DFT results

Calculations on InAuSr2 (space group Amm2) with mBEEF yield a mean atomic volume of 33.3 Å³ per atom.
Calculations on AlRhRu2 (space group P4/mmm) with optPBE-vdW yield a mean atomic volume of 14.1 Å³ per atom.
With DFT (r2SCAN), we obtain for CaH2 (space group P42/mnm) a mean atomic volume of 15.7 Å³ per atom. In the lab, CaH2 (Pnma) shows a volume of 12.23 Å³/atom (293 K, diffraction).
With GAM, we obtain for Ca3Y (space group Cmmm) (at 4 GPa) a mean atomic volume of 33.9 Å³ per atom.
With LAK, we obtain for SnCuRuSc (space group F-43m) a mean atomic volume of 17.0 Å³ per atom.
Calculations on ZrPdF6 (space group R-3) (under 1.5 GPa pressure) with PET-MAD-S 1.6 (machine-learned potential) yield a mean atomic volume of 13.9 Å³ per atom.
Calculations on MoNbTi2S8 (space group Pmm2) (uniaxial [100] strain of -2%) with r²SCAN+rVV10 yield a mean atomic volume of 18.9 Å³ per atom.
Calculations on FeCo2Si (space group P4/mmm) with DFT (r2SCAN) yield a mean atomic volume of 11.0 Å³ per atom.
With MACE-MPA-0 (machine-learned potential), we obtain for Nb2Na2Se3O (space group P3m1) a mean atomic volume of 18.5 Å³ per atom.
Calculations on Zr2Si (space group I4/mcm) with CHGNet 0.3.0 (machine-learned potential) yield a mean atomic volume of 19.6 Å³ per atom. In the lab, it shows a volume of 19.39 Å³/atom (diffraction).
With optB88-vdW, we obtain for AlZnBa2 (space group Imm2) a mean atomic volume of 33.4 Å³ per atom.
With rev-vdW-DF2, we obtain for ScGeSbSe4 (space group R3m) a mean atomic volume of 24.9 Å³ per atom.
Calculations on TaK3Se3Te (space group Cmc2_1) with PET-OMat-S (machine-learned potential) yield a mean atomic volume of 36.0 Å³ per atom.
Calculations on SnTi3 (space group Pm-3m) ((001)-plane biaxial strain: +1.6%) with vdW-DF2 yield a mean atomic volume of 19.0 Å³ per atom.
With PET-OMat-S (machine-learned potential), we obtain for NbTiC (space group P3m1) (P3m1 ordered phase, 25% dissimilar pairs) a mean atomic volume of 13.8 Å³ per atom.
Calculations on Cu4Ag2Ni (space group R3m) (under 10 GPa pressure) with EAM (force field) yield a mean atomic volume of 12.6 Å³ per atom.